DFT results

Ge2 Ni2 Pd4 Si1(010) surface (Amm2, no. 38), 10.9 Å thick by N12 → density of states within about 0.2 eV of the Fermi level 0.395 states/eV per atom
Ac1 Bi2 K1 Li2 (P-3m1, no. 164), Zn substitutional on Li, on 1 of 8 sublattice sites by HSE06 hybrid DFT → computed widest gap near the Fermi level 0.436 eV, computed gap between filled and empty levels 0.000 eV
Ba1 Sb1 Tl1(10-10) surface (P6_3mc, no. 186), 8.4 Å thick by HSE06 hybrid DFT → computed smallest direct gap 0.734 eV
Nb4 W5(100) surface (I4/mmm, no. 139), 4.8 Å thick by DFT-LDA (remark: doubtful: it includes the strain energy of another functional's geometry) → surface energy 4.13 J/m2
La1 Mg8 Zn4 (I4/mmm, no. 139), neutral Zn-on-La antisite defect, periodic cell with 52 atoms by r2SCAN+SOC → density of states within about 0.4 eV of the Fermi level 0.356 states/eV per atom
chalcopyrite magnesium silicon phosphide, Pd substitutional on Si, on 1 of 16 sublattice sites by PBEsol+DMFT → largest lasting moment of a d shell in the paramagnet 0.124 μB, largest instantaneous moment of a d shell 0.778 μB
In1 La3 Ni1 S7 (P6_3, no. 173), Sb substitutional on S (site 1 of 3), on 1 of 14 sublattice sites by r2SCAN+rVV10 (remark: not the ground state) → net spin moment of the cell 5 μB, largest spin moment on one atom 1.425 μB
Ir1 Pt1 Zr4 (P4/mcc, no. 124), neutral Pt interstitial, periodic cell with 24 atoms by HSE06 hybrid DFT (remark: doubtful: the average over energy may be far from the value at the Fermi level itself, and can even change the other way) → density of states within about 0.4 eV of the Fermi level 0.773 states/eV per atom
Zn3Ta2O8 (C2/c), Pd substituting for Ta, 1 in 4 by r2SCAN+rVV10 → computed widest gap near the Fermi level 1.763 eV, computed gap between filled and empty levels 0.127 eV; vs measured: undoped Zn3Ta2O8 (C2/c): band gap = 4.5 eV (powder, UV-Vis diffuse reflectance)
Cr1 Pd14 Te1 (P4/mmm, no. 123), neutral vacant Pd site (site 1 of 5), periodic cell with 32 atoms by DFT (PBEsol) (remark: doubtful) → net spin moment of the cell 4.949 μB
Cd2 Mg1 S3 (Cm, no. 8), neutral vacant Cd site (site 2 of 4), relative to the pure elements, supercell of 36 atoms by SOGGA (remark: doubtful) → formation energy 4.24 eV
Cd2 Cu1 Ga1 S4 (Cm, no. 8), neutral Cu-on-Ga antisite defect, periodic cell with 32 atoms by r2SCAN meta-GGA (remark: doubtful) → computed widest gap near the Fermi level 0.597 eV
Co1 Nb3 (Pm-3n, no. 223) by HSE06 hybrid DFT → density of states within about 0.4 eV of the Fermi level 0.580 states/eV per atom
Al4 Ni3 Ru1 (P4/mmm, no. 123) by HISS → density of states within about 0.2 eV of the Fermi level 0.218 states/eV per atom
Ga1 Pd9 Ta2 (P4/mmm, no. 123), neutral vacant Pd site (site 4 of 4), periodic cell with 24 atoms by DFT (PBEsol) → density of states within about 0.4 eV of the Fermi level 0.627 states/eV per atom
Ag3 Au2 Pd2 (C2/m, no. 12) by vdW-DF-C09 (remark: doubtful: it includes the strain energy of another functional's geometry) → formation energy -0.07 eV/atom
3R-niobium diselenide, Ta substitutional on Nb, dopant: Ta, 8.33% by r2SCAN+D3(BJ) (remark: doubtful: the cells may differ in a second way, such as a distortion that only some of them made, so their differences needn't come from the stated change) → density of states within about 0.4 eV of the Fermi level 0.621 states/eV per atom
Ag2 Cu3 Pt1(11-20) surface (R3m, no. 160), 8.1 Å thick by PET-OMat-S (machine-learned potential) → surface energy 1.25 J/m2
Ta2CrS6 (C2/m) by HSEsol → net magnetic moment 0.31 μB/atom
Mg1 S3 Se1 Zn3(11-20) surface (P3m1, no. 156), 7.8 Å thick by DFT-LDA (remark: doubtful: it includes the strain energy of another functional's geometry) → surface energy 0.64 J/m2
Ge2 Ni4 Sn2 Ti3 (Immm, no. 71) by vdW-DF-cx → density of states within about 0.4 eV of the Fermi level 0.731 states/eV per atom
PtNi5Al6 (P4/mmm), neutral Al vacancy (site 2 of 3), 48-atom cell by r2SCAN+rVV10 → density of states within about 0.4 eV of the Fermi level 0.406 states/eV per atom
half-Heusler MgNiSb (F-43m, no. 216), Cd substitutional on Mg, dopant: Cd, 12.5% by r2SCAN meta-GGA → lattice constant a 6.049 Å, mean distance from the doped site to its 4 nearest neighbours 2.631 Å, change in volume per atom 0.792 %
NbWSi2C4 (P3m1) by r2SCAN+SOC (remark: doubtful: it includes the strain energy of another functional's geometry) → formation energy 0.05 eV/atom